Task: estimate the HSE06 result for tetragonal BCuMg₂S₄ (I-4, No. 82).
Answer: calculated band gap 3.3 eV

Task: estimate the HSE06 result for hexagonal Al₃CTa₅ (P6₃/mcm, No. 193).
Answer: calculated band gap 0.0 eV

Task: estimate the RPBE result for the (0001) facet of hexagonal Ru₃W (P6₃/mmc, No. 194).
Answer: ΔE_H (RPBE) -0.56 eV, energy of adsorption of CO (GGA-RPBE) -1.709 eV and RPBE adsorption energy of H relative to that of CO 1.15 eV

Task: estimate the PBEsol result for Hf2Al (I4/mcm).
Answer: calculated band gap 0.0 eV

Q: What does r2SCAN give for the (0 0 1) facet of monoclinic Au₂La₅ (C2/c, No. 15)?
A: The electron work function is 3.0 eV.

Q: What does HSE06 give for monoclinic O₈Pb₅Te (P2₁/c, No. 14)?
A: The average volume per atom is 18 Å^3/atom.

Task: estimate the r2SCAN result for tetragonal Ag₅CdMg₄ (P4/mmm, No. 123).
Answer: calculated band gap 0.0 eV

Task: estimate the r2SCAN+rVV10 result for tetragonal Au₃Rh₃Sc₂ (P4mm, No. 99).
Answer: average volume per atom 16 Å^3/atom

Task: estimate the r2SCAN+rVV10 result for cubic CoTi (Pm-3m, No. 221) (spin-unpolarized).
Answer: elastic shear modulus 27.6 GPa and Young's modulus E 79.2 GPa
When CoTi (Pm-3m) is measured, the shear modulus is 54 GPa and the Young's modulus is 143 GPa.

Q: What does r2SCAN give for a neutral Ni vacancy in SrNiP (P-6m2)?
A: The net magnetic moment of the vacancy supercell relative to the pristine supercell is 0.00 μB.

Task: estimate the r2SCAN result for HfNbNi6 (P-6m2).
Answer: magnetic moment per atom 0.0 μB/atom

Task: estimate the r2SCANh result for cubic AsGa₁₆N₁₅ (Im-3m, No. 229).
Answer: E_f 0.0 eV atom⁻¹

Q: What does r2SCAN give for the (1 0 0) facet of cubic Bi₈FeNi₇Y₈ (F-43m, No. 216)?
A: The electron work function is 3.4 eV.

Task: estimate the r2SCAN result for interstitial carbon in hexagonal GdO₂Y (P6₃/mmc, No. 194).
Answer: binding energy of a single interstitial C atom -0.90 eV, partial atomic volume of a single added C atom 1.8 Å3 and total magnetic moment of the cell with one extra C atom relative to the pristine cell 0.98 μB

Task: estimate the r2SCAN result for the (1 0 3) facet of tetragonal AlFe₃Si₂ (P4/mmm, No. 123) (spin-unpolarized).
Answer: surface formation energy 2.5 J m⁻²

Task: estimate the r2SCAN result for CaRh2Sn2 (P4/nmm).
Answer: average volume per atom 21 Å^3/atom